First-principles data

When tetragonal ordered Mg0.5Cd0.5Te (I-42d) is calculated with HSE06, the theoretical smallest direct gap is 2.45 eV and the theoretical band gap with SOC is 2.16 eV. When a neutral Te vacancy in KAgMgTe2 (I-4m2) is calculated with r2SCAN+rVV10, the change in total supercell magnetisation on introducing a vacancy is 0.00 μB. We ran r2SCAN+rVV10 on the (110) surface plane of tetragonal thallium cadmium telluride (Tl2CdTe4) (I-4) and found that its surface energy γ is 0.4 J m⁻². We ran r2SCAN+rVV10 on Cs2SnSe2S (C2/m) and found that its bulk modulus K is 15 GPa. When the (001) surface plane of monoclinic sodium niobium telluride (NaNbTe2) (P21/m) is calculated with r2SCAN+rVV10, the work function Φ is 1.9 eV. When Ba2Ca(O2)3 (C2/c) is calculated with HSE06, the theoretical E_gap is 3.9 eV. When the (10-10) surface plane of hexagonal lanthanum lutetium molybdenum antimonide (La3Lu3MoSb2) (P-62m) is calculated with r2SCAN, the surface energy γ is 0.9 J m⁻². When orthorhombic BeGaN3Si (Pna21) is calculated with a calculation of effective masses (r2SCAN on HSE06's structure, without spin-orbit coupling), the separation ΔE between the top valence band and the next lower band at the hole band edge is 0.06 eV. We ran r2SCANh on triclinic Cd7CuGaMg23O32 (P1) and found that its theoretical band gap with SOC is 1.63 eV and its decomposition energy (negative if stable) is 120 meV atom⁻¹. We ran r2SCAN+rVV10 on orthorhombic As2S9 (C2221) and found that its atomic volume is 27 Å³/atom. When ZnGa3As3Te (R3m) is calculated with r2SCAN+rVV10, the G is 39 GPa and the Young's modulus is 99 GPa. We ran r2SCAN+rVV10 on triclinic Sm3Sc(HO2)(SeO4)4(OH)3·4H2O (P1) and found that its atomic volume is 11 Å³/atom. We ran r2SCAN+rVV10 on NaBeAlTe3 (C2/c) and found that its formation enthalpy is -0.7 eV atom⁻¹. In the lab, FeAl2O4 (Fd-3m) shows a shear modulus of 84.5 GPa (single crystal, MHz ultrasonics). We ran r2SCAN+U on tetragonal iron aluminate (FeAl2O4) (I41/amd) and found that its G is 86 GPa and its Young's modulus is 226 GPa. We ran r2SCAN on the (021) surface plane of orthorhombic AsBe2N3 (Cmc21) (remark: may be polar) and found that its surface energy γ is 2.2 J m⁻². When tetragonal Ge7Hf6Se7 (P4/nmm) is calculated with r2SCAN+rVV10, the bulk modulus K is 102 GPa.